## CuGaGe (F$\bar{4}$3m), (110)-oriented surface, 8.2-Å-thick slab
r2SCAN+SOC results
work function: 4.6 eV

## TaPt2Ni (Pmmn), (100) surface, 8.8 Å film
DFT (PBEsol) results
work function: 5.1 eV

## Sc$_{6}$SiSe$_{3}$S$_{2}$ (C2/m), (010)-oriented surface, 11.2-Å-thick slab
hybrid DFT (HSE06) results
work function: 2.8 eV

## Pt$_{2}$PdNi$_{3}$ (P3m1), (11$\bar{2}$0)-oriented surface, 6.7-Å-thick slab
DFT (PBEsol) results
work function: 4.9 eV

## YScCS (R3m), (11$\bar{2}$0)-oriented surface, 8.9-Å-thick slab
DFT (PBEsol) results
work function: 3.3 eV

## RuBiSb (P2$_{1}$/c), (010)-oriented surface, 6.8-Å-thick slab
DFT (PBEsol) results
work function: 4.5 eV

## Zr$_{2}$NbSe$_{6}$, I$_\text{Se}$ (next to 1 Nb and 2 Zr) in a sheet, substitution level 1/18
MS0 results
remark: doubtful
work function: 5.0 eV

## Ni$_{2}$Sn$_{3}$ (R$\bar{3}$c), (0001)-oriented surface, 10.9-Å-thick slab
DFT (LDA) results
work function: 4.3 eV

## Mg$_{2}$ZrIr$_{3}$ (Cmmm), (010)-oriented surface, 6.7-Å-thick slab
DFT (LDA) results
work function: 4.8 eV

## Pt$_{2}$ZnSi$_{2}$ (C2/m), (110)-oriented surface, 4.1-Å-thick slab
N12 results
work function: 4.4 eV

## Nb4V2C3 (P31m), (10-10) surface, 18.2 Å film
HISS results
work function: 3.3 eV

## Ra$_{2}$LuMoO$_{6}$ (Fm$\bar{3}$m), (110)-oriented surface, 11.8-Å-thick slab
DFT (r2SCAN) results
work function: 2.8 eV

## V3CoNi2 (P4/mmm), (110) surface, 5.3 Å film
r2SCAN+rVV10 results
work function: 4.5 eV

## Hf$_{2}$Nb$_{2}$Zn (I4/mmm), (110)-oriented surface, 4.7-Å-thick slab
vdW-DF2 results
work function: 4.0 eV

## Ta$_{2}$Co$_{2}$AlSb (I$\bar{4}$2d), (110)-oriented surface, 10.2-Å-thick slab
optPBE-vdW results
work function: 4.5 eV

## Mg$_{4}$YCu$_{2}$ (R$\bar{3}$m), (10$\bar{1}$1)-oriented surface, 12.2-Å-thick slab
DFT (PBEsol) results
work function: 3.7 eV

## Ti$_{4}$In$_{3}$ (P6$_{3}$/m), (10$\bar{1}$0)-oriented surface, 13.8-Å-thick slab
DFT (r2SCAN) results
work function: 3.7 eV

## Ba2Zn (I4/mmm), (110) surface, 8.6 Å film
DFT (LDA) results
work function: 1.2 eV

## TiWNi$_{2}$Si$_{2}$ (P2$_{1}$/m), (100)-oriented surface, 12.1-Å-thick slab
OFR2 results
work function: 2.9 eV

## CsSnBi (P6$_{3}$mc), (10$\bar{1}$0)-oriented surface, 11.9-Å-thick slab
N12 results
work function: 2.6 eV

## perovskite SrIrO$_{3}$ (Pnma), (100)-oriented surface, 5.6-Å-thick slab
DFT (PBEsol) results
work function: 4.3 eV
measured: SrIrO3 (orthorhombic perovskite, Pnma): work function 5.3 eV (film, XPS secondary electron cut-off)

## Pt$_{2}$NiZn (I4/mmm), (100)-oriented surface, 3.9-Å-thick slab
TM results
work function: 5.1 eV

## Sc$_{3}$Au$_{2}$Cu (P4/mmm), (110)-oriented surface, 9.4-Å-thick slab
DFT (PBEsol) results
work function: 3.7 eV

## ZrNi$_{3}$Ge$_{2}$ (P6$_{3}$/mmc), (10$\bar{1}$0)-oriented surface, 6.8-Å-thick slab
DFT (PBEsol) results
work function: 4.7 eV